DFT results

[r²SCAN] ZrTaRu (I4mm): resistivity ρ at 300 K = 8.5 μΩ·cm
[PBEsol] TaNbVN3 (P-6): resistivity ρ at 300 K = 22.3 μΩ·cm
[r²SCAN] SrHfCu4Al2 (P-6m2), fixed CaHfCu4Al2 cell: resistivity ρ at 300 K = 25.1 μΩ·cm
[PBEsol] V2CGe MAX phase, [1-100]–[11-20] shear strain: +2.25%: resistivity ρ at 300 K = 22.5 μΩ·cm; vs measured: unstrained V2CGe (P63/mmc): resistivity = 21 μΩ cm (295 K)
[r²SCAN] Hf3ZrSn2C2 (P3m1): resistivity ρ at 300 K = 17.2 μΩ·cm
[PBEsol] TiMoGe2Si2 (C2): resistivity ρ at 300 K = 45.5 μΩ·cm
[r²SCAN] LaAg3Al2 (Cmmm): resistivity ρ at 300 K = 17.7 μΩ·cm
[PBEsol] PtAl4Ge (P4/mmm): resistivity ρ at 300 K = 22.7 μΩ·cm
[r²SCAN] Y3Cu (P4/mmm): resistivity ρ at 300 K = 93.5 μΩ·cm
[PBEsol] Pd3Cu (Pmm2): resistivity ρ at 300 K = 17.0 μΩ·cm
[PBEsol] ZrNbB4 (Pmmm), superlattice with 1/1 periodicity: resistivity ρ at 300 K = 8.1 μΩ·cm
[PBEsol] RhNi4Al5 (P4/mmm): resistivity ρ at 300 K = 8.3 μΩ·cm
[r²SCAN] ScPd5P (P4/mmm): resistivity ρ at 300 K = 20.0 μΩ·cm
[r²SCAN] TiWCu (P4/nmm), (110) plane strained biaxially by +3.6%: resistivity ρ at 300 K = 19.0 μΩ·cm
[r²SCAN] Hf3NbC2Si2 (P3m1): resistivity ρ at 300 K = 46.4 μΩ·cm
[r²SCAN] RuPdNi2Ge2 (P4mm): resistivity ρ at 300 K = 67.2 μΩ·cm
[r²SCAN] Sc2SeS (R-3m): resistivity ρ at 300 K = 47.8 μΩ·cm
[PBEsol] Ir3CuAl4 (P4/mmm): resistivity ρ at 300 K = 13.7 μΩ·cm
[PBEsol] PtAg5 (P4/mmm): resistivity ρ at 300 K = 2.8 μΩ·cm
[r²SCAN] TaW3 (Immm): resistivity ρ at 300 K = 4.2 μΩ·cm
[r²SCAN] NbW2Mo (F-43m): resistivity ρ at 300 K = 5.1 μΩ·cm
[r²SCAN] Ti6ZnSn (Pm-3), fixed Ti6ZnGa cell: resistivity ρ at 300 K = 73.0 μΩ·cm
[PBEsol] W3Mo5 (C2), fixed Ta3Mo5 cell: resistivity ρ at 300 K = 6.6 μΩ·cm
[PBEsol] Hf2TaW2N5 (P3m1): resistivity ρ at 300 K = 38.5 μΩ·cm